DFT results

PBEsol predicts that tantalum mononitride [No. 225] (keeping the ZrN lattice) has a mean nearest-neighbor separation of 2.277 Å and a mean distance d_avg of the 6 nearest atoms from the Ta site of 2.277 Å.

rev-vdW-DF2 predicts that the titanium tantalum vanadium nitride Ti3Ta2VN6 [No. 38] has an E_form of -1.64 eV/atom.

PBEsol gives intermetallic AgInSn [No. 216] an E_form of 0.17 eV/atom.

LDA gives Cd5S2SeTe2 [No. 160] (uniaxial ε_[0001] = -2.25%, ε_⊥ = 0) a strain energy per atom of 3.945 meV per atom and a uniaxial stress (tension positive) of -2.011 GPa.

SevenNet-0 (machine-learned potential) gives In2Al2As3Bi [No. 160] an incompressibility of 47 GPa.

PBEsol+D3(BJ) predicts that AlPN2 [No. 187] (keeping the AlBN2 lattice) has a mean density of states in a window of roughly ±0.2 eV centred on E_F of 0.301 states/eV per atom and a Fermi-surface average of v_F of 7.358 10⁵ m/s.

LDA predicts that the hafnium tungsten nitride HfWN2 [No. 187] has an incompressibility of 347 GPa.

PBE predicts that molybdenum mononitride [No. 194] (at 4 GPa) has a lattice constant a of 2.848 Å, a cell length c of 11.38 Å, a mass per unit volume of 9.136 g/cm3, a mean nearest-neighbor separation of 2.159 Å, a d_min(Mo–first shell) of 2.143 Å and a longest Mo–X distance (X = first-shell neighbor) of 2.207 Å. Experimentally, MoN (hexagonal) at ambient pressure has a density of 9.2 g/cm³ (298 K).

PBEsol gives the lanthanum scandium tantalum oxide LaScTa2O8 [No. 3] an average volume per atom of 12.6 Å^3/atom.

PBE gives rubidium hexafluoroarsenate(V) [No. 148] (at 6 GPa) an average volume per atom of 13.9 Å^3/atom.

PBEsol predicts that osmium monosilicide [No. 194] (wurtzite input cell) (remark: doubtful) has a mean density of states in a window of roughly ±0.2 eV centred on E_F of 0.434 states/eV per atom.

PBE gives CuAlCl4 [Cmmm] a calculated E_g (direct) of 1.377 eV. Experiment gives CuAlCl4 (P-42c) an optical gap of 4.3 eV (powder, diffuse reflectance edge).

PBE gives diamond-cubic germanium an empirically predicted hardness H_V of 6.675 GPa, a longitudinal acoustic velocity (polycrystalline average) of 4.863 km s⁻¹, a speed of sound (shear waves, polycrystal) of 2.964 km s⁻¹ and a θ_D from elastic constants of 338.1 K. Experiment gives Ge (Fd-3m) a Knoop hardness of 800 kgf/mm² (diamond, 298 K), a longitudinal speed of sound of 5400 m/s, or 5.4 km/s (low frequency), a transverse speed of sound of 3.18 km/s (298 K, quasi-isotropic) and a Debye temperature of 373 K (calorimetric).

LDA predicts that sulphur [No. 55] has a mean density of states in a window of roughly ±0.2 eV centred on E_F of 0.403 states/eV per atom, a Fermi-surface average of v_F of 8.596 10⁵ m/s and an energy per atom referenced to the P3221 structure of 179.3 meV per atom.

HSE06@PBE predicts that 6H-carborundum (uniaxial ε_[11-20] = +1%, ε_⊥ = 0) has a calculated electronic band gap of 2.86 eV. Experimentally, unstrained SiC (6H, P63mc) has a band gap of 2.86 eV (298 K, indirect).

r²SCAN predicts that a two-dimensional (2D) nanosheet of PbSTe (remark: doubtful) has a workfunction of 5.34 eV.